First-principles data

Ti2WPt3 (P3m1), at 12 GPa by r2SCAN-L (remark: doubtful: the average over energy may be far from the value at the Fermi level itself, and can even change the other way) => DOS within ~0.2 eV of E_F 0.855 states/eV per atom
Fe2HfSr3O9 (P4/mmm) by DFT-r2SCAN => magnetic moment 0.5 μ_B/atom
C7H9NO2S (P1), P = 2 GPa by HSE06+D3 (remark: doubtful) => directionally averaged hole effective mass (harmonic mean) 2.247 mₑ
Sc2MgO4 (Cmce), lattice fixed to that of MgLu2O4 by DFT-PBEsol (remark: doubtful) => directionally averaged hole effective mass (harmonic mean) 1.144 mₑ
AlFeRbF6 (Imma) by PBE+U => atomic volume 15 Å3/atom
Ga8AuAg (C222) by DFT-PBEsol => atomic volume 18 Å3/atom
GeH8 (I-4m2), P = 1 GPa by rev-vdW-DF2 => electron effective mass m* 1.23 mₑ
TiSSe, two-dimensional structure, uniaxial strain of +4% in the sheet plane, transverse to the shortest primitive vector by DFT-PBEsol => vacuum work function 5.5 eV
Pd3Ta2S8 (P-3m1) by rVV10 => electron effective mass m* 1.41 mₑ
In4AgAu3 (R3) by SevenNet-l3i5 (machine-learned potential) => E_form -0.2 eV atom⁻¹
Pd4ZrHf3Ge4 (Cm), -1% uniaxial deformation along [100] by DFT-r2SCAN => atomic volume 17 Å3/atom
Ir6AgRh (P4/mmm) by HSE12s => atomic volume 14 Å3/atom
ZnPb4Se2Te3 (I4mm) by DFT-r2SCAN => atomic volume 31 Å3/atom
hexagonal GaTe (P63/mmc), P = 6 GPa by r2SCAN+D3(BJ) => atomic volume 26 Å3/atom; vs experiment: GaTe (C2/m) at ambient pressure: volume = 29.94 Å³/atom (diffraction)
AuHfF6 (Fm-3m) by SOGGA => atomic volume 19 Å3/atom
Hg3SSe2 (P3m1), -1% uniaxial deformation along [0001] by MACE-MPA-0 (machine-learned potential) => E(ε) − E(0) 0.494 meV atom⁻¹, σ (uniaxial, tension positive) -0.528 GPa
HfTiNb2Si8 (P2) by DFT-r2SCAN => average distance from the Nb site to its 14 nearest neighbors 2.878 Å
CdZn2Y2 (P4/mbm), lattice fixed to that of Y2Zn2In by HSEsol => calculated E_g 0.0 eV
TiSc2O (P63/mmc), (0001) biaxial strain, ε = +1% by DFT-r2SCAN => cell parameter a 3.160 Å, length of lattice vector c 15.07 Å, theoretical density 3.917 g/cm³, mean nearest-neighbour (NN) spacing 2.458 Å, shortest O–neighbor distance in the first coordination shell 2.265 Å, maximum first-shell bond length around oxygen 2.265 Å
BiSc4Te3 (Pmmm), lattice fixed to that of Sc4BiSe3 by optB88-vdW => calculated E_g 0.0 eV
CaZnV2O7 (C2) by PET-OMAD-S (machine-learned potential) => atomic volume 13 Å3/atom
Mo2TiS2Se4 (P3m1), -3% uniaxial deformation along [1-100] by r2SCAN+rVV10 => DOS within ~0.2 eV of E_F 0.227 states/eV per atom
Ba4N4ClF (C2) by DFT-r2SCAN => DOS within ~0.2 eV of E_F 0.417 states/eV per atom
Ga5In2N5Sb2 (R3m) by DFT-r2SCAN => DOS within ~0.4 eV of E_F 0.164 states/eV per atom
AlGaIn2N4 (Amm2), uniaxial [100] strain of +1%, laterally clamped by revTPSS => E(ε) − E(0) 0.868 meV atom⁻¹, σ (uniaxial, tension positive) 2.715 GPa
Sb2Se2Te (R3m), [11-20]–[1-100] shear strain: +2.25% by HSE06+D3 => calculated lowest direct band-gap energy E_dir 0.637 eV, E(ε) − E(0) 1.267 meV atom⁻¹, tangential stress 0.721 GPa
Ta2MnAu9 (P4/mmm) by DFT-HSE06 => magnetic moment 0.8 μ_B/atom
SnGe2 (C2221) by r2SCAN+rVV10 => calculated E_g 0.2 eV
Sn6AgNi2 (C2/m), biaxially strained by +1.5% in the (001) plane, cell otherwise fixed by DFT-r2SCAN => DOS within ~0.2 eV of E_F 0.449 states/eV per atom, E(ε) − E(0) 3.420 meV atom⁻¹, avg. in-plane stress (+ = tension) 1.685 GPa
InNb2O6 (C2/m), P = 4 GPa by SevenNet-0 (machine-learned potential) => atomic volume 13 Å3/atom
MoWCd2N4 (P-6m2) by DFT-PBEsol => DOS within ~0.2 eV of E_F 0.137 states/eV per atom
VCu3O4 (I-42m) by DFT (LDA) => calculated lowest direct band-gap energy E_dir 0.277 eV; vs experiment: optical gap = 1.17 eV (roughly, at an unstated temperature, by diffuse reflectance, on a powder)